CsI in Pm-3m, cell parameters taken from CsBr / PBE / orientationally averaged electronic relative permittivity ε<sub>r</sub>,∞: 3.652 / static refractive index n(0) averaged over directions: 1.911 / linear birefringence (e-ray index minus o-ray index): 0.000 [experimental value: unstrained CsI (Pm-3m): electronic permittivity = 3.02 (290 K), refractive index = 1.74]
GaN in P6<sub>3</sub>/mmc / PBEsol / orientationally averaged electronic relative permittivity ε<sub>r</sub>,∞: 8.843 / static refractive index n(0) averaged over directions: 2.974 [experimental value: GaN (wurtzite, P63mc): electronic permittivity = 5.35 (high-frequency), refractive index = 2.3 (at 1550 nm)]
Ga2CS in R3m, +1% uniaxial strain along [0001] / PBE (remark: doubtful) / orientationally averaged electronic relative permittivity ε<sub>r</sub>,∞: 8.126 / static refractive index n(0) averaged over directions: 2.851
WS2 in P63/mmc, +2% uniaxial strain along [11-20] / r2SCAN / orientationally averaged electronic relative permittivity ε<sub>r</sub>,∞: 11.30 / static refractive index n(0) averaged over directions: 3.362 [experimental value: unstrained WS2 (3R, R3m): electronic permittivity = 6.8 (along c, 77 K, derived from reflectance at 0.83 um, liquid-nitrogen temperature); unstrained WS2 (P63/mmc): refractive index = 3.75 (at 1550 nm, in the basal plane, spectroscopic ellipsometry)]
BaF2 in Fm-3m, on the lattice of SrF2 / PW91 / orientationally averaged electronic relative permittivity ε<sub>r</sub>,∞: 2.526 / static refractive index n(0) averaged over directions: 1.589 / linear birefringence (e-ray index minus o-ray index): 0.000 [experimental value: unstrained BaF2 (fluorite, Fm-3m): electronic permittivity = 2.15 (298 K); unstrained BaF2 (phase not stated): refractive index = 1.4741 (cubic)]
Al<sub>3</sub>AsP<sub>2</sub> in P3m1, cell parameters taken from Ga<sub>3</sub>P<sub>2</sub>As / PBE+D3(BJ) / orientationally averaged electronic relative permittivity ε<sub>r</sub>,∞: 8.478
ClLi in Fm-3m, cell parameters taken from LiBr / PBEsol / orientationally averaged electronic relative permittivity ε<sub>r</sub>,∞: 2.820 / static refractive index n(0) averaged over directions: 1.679 / linear birefringence (e-ray index minus o-ray index): 0.000 [experimental value: unstrained ClLi (Fm-3m): electronic permittivity = 2.7 (table mostly at 300 K); unstrained ClLi (NaCl type, Fm-3m): refractive index = 1.662 (at 589 nm, 291 K)]
ClF<sub>2</sub>Na<sub>3</sub> in C2/m / PBEsol / orientationally averaged electronic relative permittivity ε<sub>r</sub>,∞: 2.178 / static refractive index n(0) averaged over directions: 1.476
Mg2CdZnO4 in P3m1 / LDA (remark: doubtful) / orientationally averaged electronic relative permittivity ε<sub>r</sub>,∞: 4.229
FeRuS<sub>4</sub> in P2/m / PBEsol (remark: doubtful) / orientationally averaged electronic relative permittivity ε<sub>r</sub>,∞: 19.17 / static refractive index n(0) averaged over directions: 4.379
ZnSiN2 in P3m1 / PBE (remark: doubtful) / orientationally averaged electronic relative permittivity ε<sub>r</sub>,∞: 6.200 / static refractive index n(0) averaged over directions: 2.490 [experimental value: ZnSiN2 (Pna21): refractive index = 2.18 (film, at 676.4 nm, in the basal plane, TM guided mode, assumed to be n_y)]
willemite-II N<sub>4</sub>Si<sub>3</sub>, at 20 GPa / PBEsol / orientationally averaged electronic relative permittivity ε<sub>r</sub>,∞: 4.608 [experimental value: N4Si3 (amorphous) at ambient pressure: electronic permittivity = 3.8]